DFT results

KFeCoP₂ in I-4m2 by r²SCAN => net magnetic moment μ 0.0 Bohr magnetons per atom
MgCoWCl₇ in C2/m by r2SCAN+U+rVV10 => enthalpy of formation -1.4 eV per atom
SrAgSi in P-6m2 by r²SCAN => enthalpy of formation -0.4 eV per atom
MnIr in I4₁/amd by a learned potential, on a structure that the potential relaxed and DFT didn't => V_MLIP (MLIP-relaxed geometry, not DFT-relaxed) 13.43 A^3/atom, ΔEf with both energy and relaxation from an ML potential instead of DFT -0.223 eV per atom, MLIP energy above competing phases (MLIP-relaxed structure, no DFT relaxation) 72 meV/atom; vs expt.: MnIr (P4/mmm): volume 13.53 Å³/atom (diffraction)
Zr6Ti7B16 in R-3m by r²SCAN => enthalpy of formation -0.9 eV per atom
BaNi₂SiP₃ in P4₂/mmc by r²SCAN => net magnetic moment μ 0.0 Bohr magnetons per atom
caesium uranate in I4/mmm by r2SCAN+U => net magnetic moment μ 0.0 Bohr magnetons per atom
RbKIF₂ in I4/mmm by HSE06 => theoretical minimum direct energy gap 2.39 eV
SrPt₂Zn₂ in I4/mmm, nonmagnetic calculation by r²SCAN => shear modulus G 28 GPa, elastic modulus 76 GPa
Mn₃NiZnIn in P3m1 by r²SCAN => mass density 7.41 g/cc, energy above the convex hull of competing phases 64 meV/atom, atomisation energy per atom 3.12 eV per atom, D(EF) 0.42 per eV per atom
wurtzite manganese monotelluride in P6₃mc by r²SCAN => enthalpy of formation -0.6 eV per atom; vs expt.: MnTe (P63/mmc): formation enthalpy -26.6 kcal/mol (298 K, calorimetry)
zircon-type ScPO4 in I41/amd by DD-r2SCANH => theoretical Eg 8.2 eV; vs expt.: band gap 7.2 eV
Eu₃Rh₈B₆ in Fmmm by r²SCAN => net magnetic moment μ 1.2 Bohr magnetons per atom
PdZrS2 in P3m1 by HSE06 => theoretical Eg 1.1 eV
LiEu₂CuSb₂ in P-3m1 by r²SCAN => mass density 6.75 g/cc, energy above the convex hull of competing phases 22 meV/atom, atomisation energy per atom 3.44 eV per atom, D(EF) 0.16 per eV per atom
Cs₂CuHgCl₆ in P4₂/mnm by HSE06 => theoretical Eg 2.3 eV
Ta4Co in P213 by PBE => enthalpy of formation -0.1 eV per atom
Tl4BaSI4 in I4/m by r²SCAN => enthalpy of formation -1.0 eV per atom
KZr₂Ge₂Te₂ in I4/mmm by r²SCAN => shear modulus G 34 GPa, elastic modulus 85 GPa
NaTa3BS4 in Pm, no spin by r²SCAN => mass density 7.09 g/cc, atomisation energy per atom 6.01 eV per atom, D(EF) 0.25 per eV per atom
delafossite LaCuO₂ by HSE06 => theoretical minimum direct energy gap 3.97 eV, mass density 5.38 g/cc, energy above the convex hull of competing phases -38 meV/atom
LuMoO₄(IO₃) in P-1 by r2SCAN+D4 => mass density 5.04 g/cc
Sr₈LaRh in R-3m by PBE => theoretical Eg 0.0 eV
Sc₂Ta₃C₅ in C2/m by PBE => net magnetic moment μ 0.0 Bohr magnetons per atom